We ran r²SCAN+D3(BJ) on neutral V_F in alpha-cristobalite beryllium fluoride in P41212 (48-atom simulation cell) and found that its calculated largest gap near E_F is 5.269 eV and its calculated occupied-unoccupied gap is 2.576 eV.
We ran r²SCAN+D3(BJ)-ATM on a (001)-oriented CrB-type yttrium monosilicide surface (thickness t = 5.7 Å) and found that its electronic density of states near the Fermi level (within about 0.2 eV) is 1.106 states/eV per atom.
We ran r2SCAN on a (100)-oriented double perovskite Sr2CuOsO6 surface (thickness t = 10.7 Å) and found that its surface formation energy is 0.9 J/m^2.
We ran LDA on a two-dimensional crystal of MoReSe4 in Pmmn (N = 2 layers) and found that its E_vac − E_F is 4.5 eV.
When a (110)-oriented slab of MgZrPd2 (thickness of about 9 Å, with substitution of the outermost Mg by Zn) is calculated with MS1, the E_vac − E_F is 4.1 eV.
We ran PBEsol on Ga2Al5GeSb8 in P1 (near configuration) and found that its E_int of the pair (< 0 for attraction) is -0.032 eV.
When the (100) surface of HfO2 in P42/nmc (3.6 Å film) is calculated with optB88-vdW (remark: doubtful: the cells may differ in a second way, such as a distortion that only some of them made, so their differences needn't come from the stated change), the IP is 6.6 eV.
We ran PET-OMat-S (machine-learned potential) on AgIn2Sn2 in I4mm and found that its cell volume per atom is 25 A^3/atom.
We ran TPSS on Sc2Ir in Fd-3m (remark: doubtful: it includes the strain energy of another functional's geometry) and found that its enthalpy of formation is -0.7 eV/atom.
We ran LDA+U on Co substituting for Ag in delafossite AgAlO2 in R-3m (1 in 7) and found that its calculated largest gap near E_F is 0.781 eV and its calculated occupied-unoccupied gap is 0.781 eV. Experimentally, undoped AgAlO2 (R-3m) has an optical gap of 3.6 eV (powder, diffuse reflectance).
We ran HSE06+D3(BJ) on a two-dimensional crystal of ScSbS3 in P21/m (1-layer-thick film) and found that its E_vac − E_CBM is 4.5 eV.
We ran PBEsol on a neutral Co vacancy in La7YCo3 in P3 (33-atom cell) and found that its mean outward relaxation of the nearest neighbours around the defect is -0.006 Å and its maximum host-atom displacement is 0.227 Å.